When the magnesium zinc oxide Mg₂ZnO₃ in C2/m, No. 12 is calculated with PBE, the V/N is 9.8 Å³ per atom.

When the gold silver antimonide AuAg₂Sb₃ in Fmm2, No. 42 is calculated with PBEsol, the density of states within about 0.2 eV of the Fermi energy is 0.437 states/eV per atom.

When ordered Ga₀.₅Al₀.₅P in R3m, No. 160 (R3m order with 25% unlike pairs) is calculated with PBE, the a is 3.893 angstrom, the c is 76.26 angstrom, the density is 3.158 g/cm^3 and the ⟨dNN⟩ is 2.382 angstrom.

When the Rh-Pt-Pd-Au compound RhPt₂Pd₂Au₃ in P2/m, No. 10 (-3% biaxial strain in the (001) plane, other dimensions held) is calculated with PET-OMat-S (machine-learned potential), the strain energy is 40.38 meV atom⁻¹ and the average of the two in-plane principal stresses (tension taken as positive) is -14.79 GPa.

Measurements on YTaO4 (M' monoclinic, P2/c) find a formation enthalpy of -2067 kJ/mol (powder, 298 K, oxide melt solution calorimetry with literature oxide enthalpies). We ran PBE on yttrium tantalate in Pmn2₁, No. 31 (remark: doubtful: it includes the strain energy of another functional's geometry) and found that its enthalpy of formation is -3.16 eV per atom.

We ran PBEsol on ordered ZrGe₀.₅Si₀.₅O₄ in C2, No. 5 and found that its density is 2.342 g/cm^3, its ⟨dNN⟩ is 1.727 angstrom, its a is 8.345 angstrom, its lattice parameter b is 8.357 angstrom, its c is 8.359 angstrom and its interaxial angle β in the conventional cell is 90.07 deg.

When the titanium zirconium carbide Ti₂ZrC₃ in I4/mmm, No. 139 is calculated with PBEsol, the density of states within about 0.2 eV of the Fermi energy is 0.142 states/eV per atom, the unscreened plasma energy in the basal plane is 2.776 eV, the orientation-averaged ρλ product is 32.43 10⁻¹⁶ Ω m², the ρ0λ within the basal plane is 33.43 10⁻¹⁶ Ω m² and the ρλ figure of merit for c-axis transport is 30.59 10⁻¹⁶ Ω m².

When SnGeSiN₄ in Pm, No. 6 (+1% uniaxial strain along [100], other dimensions held) is calculated with PBEsol, the CBM effective mass is 0.28 m_e.

When rock-salt scandium nitride in Fm3̄m, No. 225 (+1.2% biaxial strain in the (001) plane) is calculated with PET-OMat-S+D3(BJ) (machine-learned potential), the strain energy is 4.462 meV atom⁻¹ and the average of the two in-plane principal stresses (tension taken as positive) is 5.157 GPa.

We ran HSE06 on a sheet of BiSb3S6 (+0.8% biaxial strain in its plane) and found that its EA is 4.96 eV.

We ran LDA on strontium digallide in P6/mmm, No. 191 and found that its density of states within about 0.2 eV of the Fermi energy is 0.433 states/eV per atom and its average vF is 5.605 10⁵ m/s.

We ran GFN1-xTB (tight binding) on Ga3AlN4 in Pm (+2% biaxial strain in the (001) plane) and found that its strain energy is 6.128 meV atom⁻¹ and its average of the two in-plane principal stresses (tension taken as positive) is 3.696 GPa.